DFT results

AuIn5Te8 (P-42m)
functional: r2SCAN+rVV10
calculated direct band gap: 0.57 eV
experimental value: AuIn5Te8 (alloy, P-42c): band gap = 0.77 eV (UV-vis absorption)

KGd(CO3)2 (Pmc21)
functional: HSE06
calculated direct band gap: 5.61 eV
calculated band-gap energy (incl. SOC): 5.39 eV

ilmenite FeTiO3
functional: HSE06
calculated direct band gap: 2.44 eV
ρ_calc: 4.80 g/cc
decomposition energy (negative if stable): -4 meV/atom
experimental value: density = 4.7 g/cm³ (ilmenite)

Ca12RhV7O32 (P1)
functional: HSE06
calculated direct band gap: 2.79 eV

MgTi2O2(PO4)2 (P21/c)
functional: HSE06
calculated direct band gap: 5.20 eV
experimental value: band gap = 3.37 eV (powder, diffuse reflectance)

Al2Te4O11 (P21/c)
functional: HSE06
calculated direct band gap: 4.17 eV
calculated band-gap energy (incl. SOC): 4.01 eV
ρ_calc: 5.02 g/cc
decomposition energy (negative if stable): 0 meV/atom

Ca2Bi2O5 (P-1)
functional: HSE06
calculated direct band gap: 3.94 eV
ρ_calc: 6.32 g/cc
decomposition energy (negative if stable): 7 meV/atom
experimental value: density = 6.468 g/cm³ (from XRD lattice parameters)

CaO3 (Aea2)
functional: HSE06
calculated direct band gap: 4.68 eV

PtC4O2N2H10Cl2 (P-1)
functional: HSE06
calculated direct band gap: 4.33 eV
calculated band-gap energy (incl. SOC): 4.04 eV

LiCo3O6 (C2/m)
functional: r2SCAN
calculated direct band gap: 0.49 eV

ZnSb2O6 (P42/mnm)
functional: HSE06
calculated direct band gap: 2.84 eV
experimental value: band gap = 3.35 eV (powder, UV-vis diffuse reflectance)

ScB3O6 (C2)
functional: HSE06
calculated direct band gap: 6.51 eV

CdGa2SnO6 (R3)
functional: r2SCAN
calculated direct band gap: 2.19 eV

Sr2TcO4 (I4/mmm)
functional: r2SCAN
calculated direct band gap: 1.91 eV

Y2O3 (R-3)
functional: HSE06
calculated direct band gap: 5.74 eV
ρ_calc: 5.03 g/cc
experimental value: Y2O3 (Ia-3): density = 5.033 g/cm³ (theoretical (fully dense) density); Y2O3 (cubic bixbyite, Ia-3): optical gap = 5.71 eV (powder, diffuse reflectance)

CsSb2S4 (P-1)
functional: HSE06
calculated direct band gap: 2.31 eV

RbGa3 (I-4m2)
functional: HSE06
calculated direct band gap: 0.78 eV

KDyTe2 (R-3m)
functional: HSE06
remark: 4f levels left out
calculated direct band gap: 2.98 eV
calculated band-gap energy (incl. SOC): 1.61 eV

Ba3Fe3NbSi2O14 (P321)
functional: HSE06
calculated direct band gap: 4.28 eV
ρ_calc: 4.74 g/cc
decomposition energy (negative if stable): -8 meV/atom

CuTaO3 (R-3c)
functional: HSE06
calculated direct band gap: 2.25 eV
calculated band-gap energy (incl. SOC): 2.16 eV
ρ_calc: 8.80 g/cc
decomposition energy (negative if stable): 73 meV/atom
experimental value: band gap = 2.23 eV (powder, diffuse reflectance)

Ag3Mn(IO3)6 (P-1)
functional: HSE06
calculated direct band gap: 2.49 eV

ordered Mg0.75Zn0.25Se (P-43m)
functional: HSE06
calculated direct band gap: 3.22 eV
calculated band-gap energy (incl. SOC): 3.08 eV

ordered Mg0.2Hg0.8Te (Cmc21)
functional: HSE06
calculated direct band gap: 0.62 eV
calculated band-gap energy (incl. SOC): 0.34 eV

ZnCoAl4O8 (F-43m)
functional: r2SCAN+U
calculated direct band gap: 4.23 eV

BaCu2SnSe4 (Ama2)
functional: PBEsol
calculated direct band gap: 0.47 eV
calculated band-gap energy (incl. SOC): 0.42 eV
experimental value: optical gap = 1.72 eV (roughly, at an unstated temperature), band gap = 1.72 eV (powder)

Sr4Ti3O10 (I4/mmm)
functional: r2SCANh
calculated direct band gap: 3.46 eV
ρ_calc: 5.10 g/cc
decomposition energy (negative if stable): -1 meV/atom

Ba2YInTe5 (Cmc21)
functional: HSE06
calculated direct band gap: 1.40 eV
calculated band-gap energy (incl. SOC): 1.14 eV
experimental value: band gap = 1.36 eV (powder, diffuse reflectance)

HgIn4P4S (R3m)
functional: HSE06
calculated direct band gap: 1.17 eV

ordered ZnTe0.25Se0.75 (P-43m)
functional: HSE06
calculated direct band gap: 2.13 eV

NaCu2NbS4 (Ama2)
functional: HSE06
calculated direct band gap: 2.72 eV

Al10Si2O19 (Pm)
functional: HSE06
calculated direct band gap: 5.80 eV

BaCu2GeS4 (I-42m)
functional: r2SCAN
calculated direct band gap: 1.12 eV
experimental value: BaCu2GeS4 (P3121): band gap = 2.49 eV (UV-vis diffuse reflectance)